DFT results

crystal	space group	system	experiment	functional	remark	result
Sr2FeO3	Immm, #71	-	-	HISS	-	net spin moment 0.7 μB/atom
rocksalt nickel monoxide	-	Au dopant on a Ni site, 3.7% Au substitution	undoped NiO (rocksalt (cubic), Fm-3m): band gap = 4.3 eV	HSE06	not the ground state; doubtful	calculated largest eigenvalue gap in the neighborhood of the Fermi level 1.781 eV
Ba3MnGe2O8	P-3m1, #164	-	-	SCAN0	-	calculated largest eigenvalue gap in the neighborhood of the Fermi level 5.334 eV; calculated E_LUMO − E_HOMO 5.334 eV; highest spin magnetic moment among all atomic sites 4.607 Bohr magnetons
TaNbMoP3	Amm2, #38	Hf dopant on a Nb site, 1 of 5 replaced	-	HSE12s	-	density of states within about 0.4 eV of the Fermi energy 0.219 states/eV per atom
Ta3Nb4Mn	P4/mmm, #123	(110) surface, 11.3 Å thin film	-	PBEsol	-	WF 4.6 eV
As2OSeS	C2/m, #12	-	-	DSH	-	calculated energy band gap 1.8 eV
Rh3In3Ga	R-3m, #166	Ag dopant on an In site, 16.7% Ag substitution	-	HSEsol	-	density of states within about 0.4 eV of the Fermi energy 0.330 states/eV per atom
chalcopyrite-type CuPN2	-	-	-	DD-r²SCANH	-	calculated largest eigenvalue gap in the neighborhood of the Fermi level 3.544 eV; calculated E_LUMO − E_HOMO 3.544 eV
BeAg2SnSe4	I-4, #82	-	-	r²SCAN	-	formation enthalpy -0.5 eV atom⁻¹
Hf6In2S	Fm-3m, #225	Sn dopant on an In site, 1 of 8 replaced	-	HSE06	doubtful: it includes the strain energy of another functional's geometry	substitution energy E_sub -0.1 eV
Mg3NbCo8	P3m1	neutral Co vacancy (site 4 of 4), 36-atom cell	-	PBEsol+DMFT	-	maximum PM-phase persistent d-shell moment 0.656 Bohr magnetons; instantaneous d-shell moment (maximum over sites) 1.806 Bohr magnetons
Bi5SbS3Te6	Cm, #8	-	-	PET-OMAD-S+D3(BJ) (machine-learned potential)	-	lowest zone-center optical phonon frequency (negative if imaginary) 31.72 cm⁻¹
Ca4Pt3Ag	R-3m	neutral Ca-on-Ag antisite, 32-atom cell	-	HSE06	-	density of states within about 0.4 eV of the Fermi energy 0.278 states/eV per atom
Ba2IrO4	I4/mmm, #139	Lu dopant on a Ba site, 1 of 10 replaced	-	vdW-DF2	-	density of states within about 0.4 eV of the Fermi energy 0.441 states/eV per atom
Ca2IrRh3	R-3m, #166	neutral Rh vacancy, 24 atoms/cell	-	optB88-vdW	doubtful: the average over energy may be far from the value at the Fermi level itself, and can even change the other way	density of states within about 0.4 eV of the Fermi energy 0.970 states/eV per atom
D022 vanadium trialuminide	-	-	-	PBEsol	-	density of states within about 0.2 eV of the Fermi energy 0.248 states/eV per atom; average band velocity magnitude at EF 2.043 10⁵ m/s
Hf3Pb	Pm-3m	-	-	rSCAN	-	calculated energy band gap 0.0 eV
Ba5SrS6	C2/m, #12	-	-	r²SCAN+D3(BJ)-ATM	-	direction-averaged hole mass mh (harmonic mean) 0.613 mₑ
In4GaP4As	Imm2	(100) surface, 6.2 Å film	-	HSE06	-	surface energy 0.7 J/m2
tungsten digermanide	Pnma, #62	(100) surface, 12.7 Å thin film	-	TM	doubtful: it includes the strain energy of another functional's geometry	surface energy 2.2 J/m2
SrNi2Ga2	P4/nmm, #129	(100) surface, 6.3 Å thin film	-	PBEsol	-	density of states within about 0.2 eV of the Fermi energy 0.509 states/eV per atom
InAlS2	Ima2	(010) surface, 4.5 Å film	-	r²SCAN	-	calculated Eg (direct) 2.240 eV
TaV3Te8	P-6m2, #187	neutral vanadium-on-Te antisite defect (site 2 of 4), 36 atoms/cell	-	LDA	-	density of states within about 0.4 eV of the Fermi energy 0.655 states/eV per atom; spin polarization near the Fermi level -14.51 %; net spin magnetisation per cell 10.01 Bohr magnetons; highest spin magnetic moment among all atomic sites 2.261 Bohr magnetons
scheelite-type strontium molybdate(VI)	-	Y dopant on a Mo site, 12.5% Y substitution	-	r²SCAN	-	net spin magnetisation per cell 3 Bohr magnetons; highest spin magnetic moment among all atomic sites 0.635 Bohr magnetons